First-principles data

monoclinic Mg2Zn6SeSTe6 (space group Cm, #8) was studied in N12, where its atomic volume equals 27 Å^3/atom.
Co2Al3 (space group R-3m) was studied in r2SCAN meta-GGA, where its atomic volume equals 13 Å^3/atom.
monoclinic ZnCdGe2P2As2 (space group C2, #5) was studied in HSE06 hybrid DFT, where its atomic volume equals 23 Å^3/atom.
Within PET-OMat-S (machine-learned potential), B19 TiPd is found to have an atomic volume of 16 Å^3/atom. When TiPd (Pm-3m) is measured, the volume is 16.08 Å³/atom (diffraction).
Within r2SCAN meta-GGA, Sr2PtIn6 (space group P-3m1) is found to have an atomic volume of 26 Å^3/atom.
Within r2SCAN meta-GGA, orthorhombic Au2HgGeS4 (space group Pmn2_1, #31) is found to have an atomic volume of 24 Å^3/atom.
rhombohedral TeSe2 (space group R-3m, #166) was studied in r²SCAN+D3(BJ), where its atomic volume equals 28 Å^3/atom.
Within r2SCAN meta-GGA, monoclinic Ga6Al2P4Sb3As (space group Cm, #8) is found to have an atomic volume of 24 Å^3/atom.
monoclinic Zr2Ti3Ni2 (space group C2/m, #12) was studied in PET-OMat-S (machine-learned potential), where its atomic volume equals 17 Å^3/atom.
monoclinic Li2UBr6 (space group C2/m, #12) was studied in PET-OMat-S (machine-learned potential), where its atomic volume equals 32 Å^3/atom.
triclinic TiW7O16 (space group P1, #1) was studied in r2SCAN meta-GGA, where its atomic volume equals 10 Å^3/atom.
orthorhombic ZrPdGe (space group Pnma, #62) was studied in r2SCAN meta-GGA, where its atomic volume equals 17 Å^3/atom.